Calculated properties

DFT (r2SCAN) run on rhombohedral TaNbMoC2 [R3m] finished: mean atomic volume = 12.4 Å^3/atom
vdW-DF-cx run on hexagonal Sc2Al [P63/mmc] finished: mean atomic volume = 20.9 Å^3/atom
DFT (LDA) run on aluminum finished: mean atomic volume = 15.8 Å^3/atom; vs expt.: volume 16.41 Å³/atom (diffraction)
DFT-PBEsol run on Li2IBr [P4/mmm] finished: mean atomic volume = 23.0 Å^3/atom
DFT-PBE run on cubic Mo3Ni [Pm-3m] finished: mean atomic volume = 14.5 Å^3/atom
DFT-PBEsol run on hexagonal lutetium [P63/mmc], +2% biaxial strain in the (0001) plane finished: mean atomic volume = 28.4 Å^3/atom; vs expt.: unstrained Lu (P63/mmc): volume 29.50 Å³/atom (diffraction)
DFT (r2SCAN) run on L12 Pt3Sn [Pm-3m] finished: mean atomic volume = 16.3 Å^3/atom; vs expt.: volume 16.00 Å³/atom (diffraction)
PET-OMAD-S (machine-learned potential) run on rock salt calcium sulfide, +1.2% uniaxial strain along [001] finished: mean atomic volume = 22.5 Å^3/atom; vs expt.: unstrained CaS (Fm-3m): volume 23.03 Å³/atom (diffraction)
RPBE run on alpha-germanium telluride [R3m], +3% biaxial strain in the (11-20) plane finished: mean atomic volume = 30.8 Å^3/atom; vs expt.: unstrained GeTe (Fm-3m): volume 27.16 Å³/atom (diffraction)
PET-OMAD-S (machine-learned potential) run on orthorhombic TaMo3 [Cmmm] finished: mean atomic volume = 15.8 Å^3/atom
DFT-PBEsol run on wurtzite zinc sulfide finished: mean atomic volume = 19.2 Å^3/atom; vs expt.: volume 19.81 Å³/atom (diffraction)
EAM (force field) run on khatyrkite (Al2Cu) finished: mean atomic volume = 15.8 Å^3/atom; vs expt.: volume 14.96 Å³/atom (diffraction)
DFT-PBEsol run on Sc2InN3 [P-3m1] finished: mean atomic volume = 11.7 Å^3/atom
revPBE run on Ge3Si [P-4m2] finished: mean atomic volume = 24.0 Å^3/atom
DFT-PBEsol run on palladium, -1.2% uniaxial strain along [001] finished: mean atomic volume = 14.5 Å^3/atom; vs expt.: unstrained Pd (Fm-3m): volume 14.71 Å³/atom (diffraction)
DFT (r2SCAN) run on tetragonal PbZnSe2 [P-4m2] finished: mean atomic volume = 30.1 Å^3/atom